At the GFN1-xTB (tight binding) level, wurtzite GaN (space group P6_3mc, no. 186) (sheared by +4.5% between the [1-100] and [11-20] axes) (remark: without LO-TO splitting) shows a top optical phonon of 461 cm⁻¹. In the lab, unstrained GaN (P63mc) shows a highest zone-centre phonon of 692 cm⁻¹ (300 K, inelastic x-ray scattering).
At the PET-MAD-S 1.6 (machine-learned potential) level, SrCu (space group R-3m) shows an energy of formation of -0.09 eV per atom.
At the vdW-DF-cx level, MoSn2S6 (space group R-3) shows a volume of 21.3 Å³ per atom.
According to DFT (r2SCAN), Fe (space group Fm-3m, no. 225) (5 GPa) (remark: doubtful) has a lattice constant a of 3.395 Å, a density of 9.482 g/cm³, a mean distance to the nearest neighbour of 2.400 Å, a shortest distance from Fe to its first shell of neighbours of 2.400 Å, a longest distance from Fe to its first shell of neighbours of 2.400 Å and a change in volume of -1.524 %. In experiments on Fe (Im-3m) at ambient pressure, the density is 7.86 g/cm³ (pure). In experiments on Fe (γ, fcc, Fm-3m) at ambient pressure, a = 3.59 Å.